HSE06 run on MgPb2TeO6 (space group Fm-3m, no. 225) finished: calculated smallest direct gap = 4.22 eV, density = 8.67 g/cm3, ΔE vs. competing phases = 25 meV atom⁻¹
rev-vdW-DF2 run on Bi2GeTe4 (space group R3m, no. 160) finished: calculated smallest direct gap = 0.34 eV [experiment: Bi2GeTe4 (R-3m): band gap = 0.23 eV]
HSE06 run on YNa3F6 (space group Pna2_1, no. 33) finished: calculated smallest direct gap = 8.50 eV
HSE06 run on Na4Al3Si3O12Cl (space group P-43n) finished: calculated smallest direct gap = 6.51 eV
r2SCANh run on Li2NaH3 (space group P-3m1, no. 164) finished: calculated smallest direct gap = 5.07 eV, density = 1.11 g/cm3
HSE06 run on K3OBr (space group P63/mmc) finished: calculated smallest direct gap = 1.90 eV
r2SCAN run on Tm3ScTe6 (space group Fdd2) (remark: 4f levels left out) finished: calculated smallest direct gap = 0.73 eV
r2SCAN run on NbLiN2 (space group P6_3/mmc, no. 194) finished: calculated smallest direct gap = 1.55 eV
HSE06 run on antifluorite Li2Se (space group Fm-3m, no. 225) finished: calculated smallest direct gap = 4.44 eV
HSE06 run on Ba3Cu2S2F4 (space group I4/mmm) finished: calculated smallest direct gap = 2.90 eV
HSE06 run on MoSBr (space group F-43m, no. 216) finished: calculated smallest direct gap = 1.81 eV
r2SCAN+D4 run on GeSe2 (space group Pna2_1, no. 33) finished: calculated smallest direct gap = 1.90 eV [experiment: GeSe2 (P21/c): band gap = 2.5 eV (crystalline)]
r2SCAN+rVV10 run on In4HgP4S (space group R3m, no. 160) finished: calculated smallest direct gap = 0.77 eV
HSE06 run on AgLaSe2 (space group P-42_1m, no. 113) finished: calculated smallest direct gap = 1.90 eV
r2SCAN run on Fe2Ba2LiN3 (space group C2/c, no. 15) finished: calculated smallest direct gap = 0.77 eV
r2SCAN run on GaYGeO5 (space group Pbam, no. 55) finished: calculated smallest direct gap = 4.31 eV
HSE06 run on SnS (space group Ama2, no. 40) finished: calculated smallest direct gap = 1.35 eV, calculated E_g^SOC = 0.67 eV [experiment: SnS (Pnma): smallest direct gap = 1.23 eV (20 K, photoreflectance); SnS (herzenbergite, Pnma): band gap = 1.1 eV (indirect)]
HSE06 run on GeBrF (space group P2_12_12_1, no. 19) finished: calculated smallest direct gap = 3.94 eV
HSE06 run on Cd2LaSbO6 (space group R3, no. 146) finished: calculated smallest direct gap = 3.51 eV, density = 6.87 g/cm3, ΔE vs. competing phases = 49 meV atom⁻¹
r2SCAN+rVV10 run on KNaSb2S4 (space group P21) finished: calculated smallest direct gap = 1.85 eV
HSE06 run on K3SbS4 (space group R3c, no. 161) finished: calculated smallest direct gap = 3.36 eV, calculated E_g^SOC = 3.35 eV
HSE06 run on ordered MgSn0.5Ge0.5P2 (space group I-42m, no. 121) finished: calculated smallest direct gap = 1.27 eV
r2SCAN+rVV10 run on BeAlF5 (space group Cmc21) finished: calculated smallest direct gap = 9.07 eV
r2SCAN+rVV10 run on Rb2WSe4 (space group Pnma) finished: calculated smallest direct gap = 1.55 eV
HSE06 run on ordered SbOBr0.5Cl0.5 (space group P-1, no. 2) finished: calculated smallest direct gap = 3.49 eV
HSE06 run on In2O2(CO3) (space group Pnma) finished: calculated smallest direct gap = 4.03 eV, density = 5.40 g/cm3, ΔE vs. competing phases = 39 meV atom⁻¹
HSE06+D3 run on wurtzite GaAs finished: calculated smallest direct gap = 1.53 eV, density = 5.45 g/cm3, ΔE vs. competing phases = 13 meV atom⁻¹ [experiment: GaAs (F-43m): density = 5.32 g/cm³ (semi-insulating); GaAs (sphalerite, F-43m): band gap = 1.43 eV (at Γ)]
r2SCAN run on Bi2InGaO6 (space group R3) finished: calculated smallest direct gap = 3.76 eV
PBEsol run on YScS3 (space group Cmcm) finished: calculated smallest direct gap = 0.78 eV
HSE06 run on ScBeCuS3 (space group R3m, no. 160) finished: calculated smallest direct gap = 2.64 eV
HSE06 run on NaBP2O7 (space group P2/c, no. 13) finished: calculated smallest direct gap = 7.96 eV
r2SCAN run on wurtzite ZnSe (space group P63mc) finished: calculated smallest direct gap = 1.92 eV [experiment: band gap = 2.8 eV (wurtzite)]